Simulation summary

According to PET-OMAD-S+D3(BJ) (machine-learned potential), ZrPtS4 in C2/m (+1.6% uniaxial strain along [001]) (remark: without LO-TO splitting) has a highest-frequency Γ mode without LO–TO splitting of 352 cm-1. According to PBE, CS4Sn in C2/m, No. 12 has a formation enthalpy of 0.13 eV/atom. At the LDA level, GeSe2 in P-3m1, No. 164 shows a density of states within about 0.2 eV of the Fermi energy of 0.344 states/eV per atom and a mean Fermi velocity ⟨vF⟩ of 3.431 10⁵ m/s. At the r²SCAN+rVV10 level, YNbO4 in I41/a (on the lattice of YVO4) shows a calculated lowest direct band-gap energy E_dir of 4.622 eV. As measured, unstrained YNbO4 (C2/c) has an optical gap of 4.1 eV (absorbance spectrum). At the LDA level, Br6Cs2PbSn in Fm-3m, No. 225 (+1.6% uniaxial strain along [001]) shows a volume of 38.2 Å³/atom. At the r2SCAN level, a two-dimensional crystal of BrCrO shows an orientationally averaged effective hole mass (harmonic average) of 0.822 mₑ and a maximum local spin moment of 2.453 Bohr magnetons. At the LDA level, GeO2Zn in Cmc21, No. 36 (at 3 GPa) shows a volume of 10.9 Å³/atom. At the r2SCAN level, Fe6GaSb in P-6m2, No. 187 (spins ferromagnetic) (remark: doubtful: it includes the strain energy of another functional's geometry) shows a formation enthalpy of 0.00 eV/atom. According to GFN1-xTB (tight binding), a two-dimensional crystal of SSe3W2 (+1.6% uniaxial strain in its plane, at right angles to a shortest lattice vector, other dimensions held) has an orientationally averaged effective hole mass (harmonic average) of 0.773 mₑ, an elastic strain energy of 2.608 meV atom⁻¹ and an in-plane uniaxial stress (+ tensile, − compressive) of 1.669 N/m. According to HSE06@PBE, gray Se (+1% uniaxial strain along [11-20]) has a calculated lowest direct band-gap energy E_dir of 1.718 eV. As measured, unstrained Se (P3221) has a smallest direct gap of 1.95 eV (at an unstated temperature). At the AM05 level, SnSi4Ge5 in I-4 (+1% uniaxial strain along [001], other dimensions held) shows an orientationally averaged effective hole mass (harmonic average) of 0.124 mₑ. According to PBE, C6Nb3Si2Zr in P3m1, No. 156 has a volume of 13.4 Å³/atom. At the PBE level, Ga2InN4Sc in R3m, No. 160 shows a formation enthalpy of -0.35 eV/atom. At the PBE level, bcc Mo shows a single-crystal elastic constant C44 of 100.7 GPa. In experiments on it, the C44 is 110 GPa (single crystal, 293 K, ultrasonic). According to SevenNet-l3i5 (machine-learned potential), N8Si3Zr3 in R3, No. 146 has a single-crystal elastic constant C44 of 62.17 GPa, an isotropic Poisson ratio (VRH) of 0.298, a polycrystalline longitudinal sound velocity of 7.303 km s⁻¹, an isotropic aggregate VS of 3.914 km s⁻¹ and a Debye characteristic temperature from elastic data of 569.8 K. According to HSE06, O6Pb2TiZr in I4mm, No. 107 has a calculated lowest direct band-gap energy E_dir of 4.327 eV. At the PBEsol level, Cs4S4Se in P-43m, No. 215 (+4.5% biaxial strain in the (111) plane, other dimensions held) shows a lowest zone-centre optic mode frequency (negative when imaginary) of 23.58 cm-1, an ε∞ (isotropic average) of 4.096 and a mean long-wavelength refractive index of 2.024. At the HSE06@PBE level, K2TaNbO6 in P4mm (+1.5% uniaxial strain along [100]) shows a calculated energy band gap of 3.43 eV. Measurements on unstrained KTa0.5Nb0.5O3 (alloy) find a band gap of 3.6 eV. According to PW91, O2Ti in P3221, No. 154 (+1.6% biaxial strain in the (0001) plane) (remark: without LO-TO splitting) has a highest-frequency Γ mode without LO–TO splitting of 956 cm-1. In the lab, unstrained O2Ti (rutile, P42/mnm) shows a highest zone-centre phonon of 826 cm⁻¹ (single crystal, B2g mode). At the LDA (VWN)+U level, CoF2 in P42/mnm shows a calculated energy band gap of 3.33 eV. At the PBEsol level, AsCeNi in P63/mmc, No. 194 (remark: doubtful) shows a density of states within about 0.2 eV of the Fermi energy of 1.678 states/eV per atom. At the PBE+D3(BJ) level, TaZrS4 in P2/m (on the lattice of TaPtS4) shows an average nearest-neighbor distance ⟨dNN⟩ of 2.477 Å and a mean Zr-site bond distance (CN = 6) of 2.538 Å. According to rev-vdW-DF2, H6Na2O10SSe in P1, No. 1 has a calculated lowest direct band-gap energy E_dir of 4.003 eV. At the LAK level, CrLiNaO4 in Cmcm, No. 63 (remark: doubtful) shows a calculated lowest direct band-gap energy E_dir of 2.454 eV. At the MACE-MPA-0 (machine-learned potential) level, Si5Sn3 in P-43m, No. 215 (+2.4% uniaxial strain along [111]) shows a lowest zone-centre optic mode frequency (negative when imaginary) of 79.36 cm-1. According to PBEsol, Bi3Ga2In in P3m1, No. 156 (-1.6% biaxial strain in the (0001) plane) has a density of states within about 0.2 eV of the Fermi energy of 0.124 states/eV per atom, an elastic strain energy of 3.963 meV atom⁻¹ and an average in-plane normal stress (+ tensile, − compressive) of -1.233 GPa. According to PBEsol, Fe6PtNi in P4/mmm (-2% biaxial strain in the (001) plane) has a unit-cell parameter a of 3.819 Å, a c lattice constant of 6.453 Å, a density of 10.39 g/cc, an average nearest-neighbor distance ⟨dNN⟩ of 2.472 Å, a shortest bond length from Fe to its first coordination sphere of 2.443 Å and a distance from iron to the furthest atom in its first coordination sphere of 3.226 Å. At the HSE06@PBE level, a two-dimensional crystal of HgSe2Sn shows a calculated energy band gap of 2.02 eV. According to r2SCAN, AlRu5Ta2Ti2 in Amm2, No. 38 (-1% uniaxial strain along [001]) (remark: doubtful) has a density of states within about 0.2 eV of the Fermi energy of 0.286 states/eV per atom. At the PBE level, Ge3S2Se2Sn in Imm2, No. 44 shows an electron effective mass of 0.18 mₑ. At the PBE+U level, AgF2O2V in P21/m, No. 11 shows a unit-cell parameter a of 6.892 Å, a b lattice parameter of 3.596 Å, a c lattice constant of 7.245 Å and an interaxial angle β in the conventional cell of 110.3 deg. According to PBEsol, ZrHfS4 in Cmmm has a density of 4.935 g/cc, an average nearest-neighbor distance ⟨dNN⟩ of 2.500 Å, a unit-cell parameter a of 8.554 Å, a b lattice parameter of 8.561 Å, a c lattice constant of 3.658 Å and a mean Zr-site bond distance (CN = 6) of 2.536 Å.